Computed values

At the GGA-PBEsol level, a Cs2PtF4Cl2(100) slab in I4/mmm, #139 (10.4 Å film) shows an E_vac − E_CBM of 4.69 eV.

At the r²SCAN level, a Pd8Ga2Ge(010) slab in Immm, #71 (10.5 Å film) shows a γ_surf of 1.40 J/m2.

At the LC-ωPBE level, Na4NiPtSe4 in Cm, #8 (remark: doubtful: it includes the strain energy of another functional's geometry) shows an alloy formation enthalpy from the Cmc21 parent compounds Na2PtSe2 and Na2NiSe2 of 11.00 meV/atom.

At the r²SCAN level, Hg substituting for Al (8-fold site) in HfMnIr2Co2Al2 in P-4m2 (1 in 8) shows a density of states within about 0.4 eV of the Fermi energy of 0.359 states/eV per atom, a spin polarization near the Fermi level of 1.66 %, a net spin magnetisation per cell of 20.63 μ_B and a maximum site-projected spin moment of 3.520 μ_B.

At the HSE level, Si substituting for O (4-fold site) in tetragonal SrTiO3 in I4/mcm (1 in 24) shows an a of 5.675 Å, a c-axis length of 7.787 Å, a mean dopant–neighbour distance over the 2 closest atoms of 2.347 Å and a relative change in volume per atom of 6.215 %.

At the GGA-PBEsol level, a Co5Cu(11-20) slab in P-6m2, #187 (3.7 Å film) shows a magnetization M of 1.49 μ_B/atom.

According to GGA-PBEsol, the (010) surface of Cs2PdAuO4 in Amm2 (7.8 Å film) has a density of states within about 0.2 eV of the Fermi energy of 0.730 states/eV per atom.

According to GGA-PBEsol, a (10-10) film of Mg3RhCu2In3 (about 13 Å thick (on the ordered crystal's own axes), with Cd for the outermost In) has a work function of 4.06 eV.

According to SevenNet-l3i5 (machine-learned potential), P substituting for N (site 1 of 2) in Zr3CN2 in P-6m2 (1 in 12) has a substitution energy E_sub of 1.43 eV.

According to MS-PBEl, MoIr2Al in P4/mmm, #123 (remark: doubtful: it includes the strain energy of another functional's geometry) has a ΔH_f of -0.66 eV/atom.

According to HSE, AgBi3S5 in C2/m, #12 has a calculated widest DOS gap near the Fermi level E_F of 1.148 eV and a calculated ε(lowest unoccupied) − ε(highest occupied) of 1.148 eV. In experiments on AgBi3S5 (C2/m), the band gap is 0.6 eV (polycrystal, 295 K, diffuse reflectance absorption edge).

According to HSEsol, the (010) surface plane of scandium sesquitelluride (Sc2Te3) in C2/m, #12 (18.2 Å film) has an E_vac − E_CBM of 4.35 eV.